DFT-r2SCAN predicts that fcc Ti has an average volume per atom of 17.3 Å³ per atom. In experiments on Ti (P63/mmc), the volume is 17.64 Å³/atom (diffraction). DFT-PBEsol predicts that monoclinic Sn6SeTe5 (P2/m, #10) has an average volume per atom of 30.3 Å³ per atom. DFT-PBEsol predicts that altaite (PbTe) has an average volume per atom of 33.2 Å³ per atom. Experiment gives PbTe (Fm-3m) a volume of 29.18 Å³/atom (diffraction). PET-OMat-S (machine-learned potential) predicts that TiNbSiGe (Pmmm) (+1% uniaxial strain along [001]) has an average volume per atom of 16.2 Å³ per atom. PBE+D3(BJ) gives trigonal Hf2S3Se (P3m1, #156) (+1.5% (0001) biaxial strain) an average volume per atom of 22.7 Å³ per atom. PET-MAD-S 1.6 (machine-learned potential) predicts that rock-salt CsF has an average volume per atom of 27.2 Å³ per atom. In experiments on it, the volume is 27.11 Å³/atom (diffraction). PBE+D3 predicts that hexagonal HgSn3 (P63/mmc, #194) has an average volume per atom of 27.2 Å³ per atom. DFT-r2SCAN gives Ge3N4 (P31c) (-1% biaxial strain in the (0001) plane) an average volume per atom of 12.3 Å³ per atom. DFT-r2SCAN gives orthorhombic In2AlSb3 (Imm2, #44) an average volume per atom of 33.2 Å³ per atom. DFT-PBEsol predicts that cubic Ta3Ni2Si (Fd-3m, #227) (at a pressure of 10 GPa) has an average volume per atom of 13.6 Å³ per atom. DFT-PBE predicts that half-Heusler MgNiBi (F-43m, #216) (at a pressure of 2 GPa) has an average volume per atom of 20.0 Å³ per atom. DFT-PBEsol gives orthorhombic VS (Cmcm, #63) an average volume per atom of 12.8 Å³ per atom. In experiments on VS (P63/mmc), the volume is 14.21 Å³/atom (diffraction). DFT-PBE gives ScBiFe2O6 (R3) (remark: not the ground state) an average volume per atom of 12.3 Å³ per atom. DFT-PBE predicts that CoFe (Amm2) (-1.5% uniaxial strain along [001]) has an average volume per atom of 11.3 Å³ per atom. Measurements on unstrained CoFe (Pm-3m) find a volume of 11.66 Å³/atom (diffraction). DFT-PBE gives monoclinic Ti4CoNi3Si4 (Pm, #6) an average volume per atom of 13.2 Å³ per atom. DFT-PBEsol gives In3Ga2AlN6 (P3m1) an average volume per atom of 13.2 Å³ per atom. PET-OMat-S (machine-learned potential) gives orthorhombic ZrTi3O8 (C222, #21) an average volume per atom of 12.4 Å³ per atom. DFT-PBEsol gives orthorhombic Se2MoO9 (Cmmm, #65) (at a pressure of 9 GPa) an average volume per atom of 12.3 Å³ per atom. DFT-PBE gives monoclinic Ni4Au2Si7 (C2/m, #12) an average volume per atom of 14.1 Å³ per atom. DFT-PBE gives wurtzite ZnSe (P63mc, #186) (+1.2% (10-10) biaxial strain) an average volume per atom of 24.0 Å³ per atom. When unstrained ZnSe (P63mc) is measured, the volume is 22.39 Å³/atom (diffraction). GFN1-xTB (tight binding) predicts that cubic CoSi (Fm-3m, #225) has an average volume per atom of 13.0 Å³ per atom. PET-MAD-S 1.6 (machine-learned potential) gives monoclinic Nb3WO8 (P2/m, #10) an average volume per atom of 11.6 Å³ per atom. SevenNet-0+D3(BJ) (machine-learned potential) predicts that tetragonal Sc2AsPO8 (I-4m2, #119) has an average volume per atom of 11.2 Å³ per atom. DFT-PBEsol gives HfZrCrN3 (Imm2) (at 8 GPa) (remark: doubtful) an average volume per atom of 10.4 Å³ per atom.